When perovskite CaCrO$_3$ is calculated with r2SCAN, the B$_0$ is 196 GPa. Experimentally, it has a bulk modulus of 189 GPa (perovskite, 298 K, high-pressure x-ray diffraction).
When Sr$_2$PBr (space group R$\bar{3}$m) is calculated with perturbation theory (r²SCAN), the high-frequency dielectric constant used as input to AMSET is 4.9.
When the (001) surface of Sc$_3$MgRh$_2$ (space group P4/mmm) is calculated with r2SCAN, the specific surface energy is 1.0 J/m².
When FeNbTe3 (space group P21/m) is calculated with r²SCAN+rVV10, the mean atomic volume is 27 Å^3/atom.
We ran Meep, on r²SCAN+D4 on SbTe (space group P$\bar{3}$m1) and found that its WGP extinction ratio at 193 nm is 11.4 dB and its WGP transmittance at 193 nm is 23 %.
When Ti$_4$Cd$_3$ (space group I4/mmm) is calculated with r2SCAN, the transport spin polarization (negative if minority spins dominate) is -23 %, the lowest plasma frequency ω$_p$ along any direction is 2.30 eV, the largest principal plasma frequency is 4.35 eV, the ρ × λ is 16.8 10⁻¹⁶ Ω m², the (ρλ)_min (best transport axis) is 13.0 10⁻¹⁶ Ω m² and the resistivity–mean free path product along the least favorable axis is 40.1 10⁻¹⁶ Ω m².
We ran r²SCAN, at 0 K, by one route on MgZn$_4$Se$_5$ (space group Cmc2$_1$) and found that its P$_s$ is 56.0 μC/cm2.
We ran LDA on chalcopyrite CuAlS2 (space group I-42d) and found that its theoretical smallest direct band-gap energy E$_g$,dir is 1.86 eV. In experiments on it, the band gap is 3.49 eV (300 K, optical).
When alpha-Sr2VO4 (space group I4/mmm) is calculated with r2SCAN (remark: the magnetic order is undecided), the maximum local magnetic moment is 0.80 μB, the magnetization is 0.13 T, the absolute value of the spin polarization at E$_F$ is 99 % and the min(E$_{non}$-FM) − E$_{FM}$ is 0.0 meV per magnetic atom.
We ran ensemble Monte Carlo (on r²SCAN's valleys corrected by HSE06) on cubic BAs (space group F$\bar{4}$3m) (remark: with couplings borrowed from higher states) and found that its electron drift velocity at 100 kV/cm is 1.01 10⁷ cm/s.
We ran r2SCAN on Ca$_3$Hg (space group Pnma) and found that its modulus of rigidity is 11 GPa and its Young's modulus E is 28 GPa.
When calcium ferrite-type NaRh$_2$O$_4$ is calculated with r2SCAN, the B$_0$ is 176 GPa.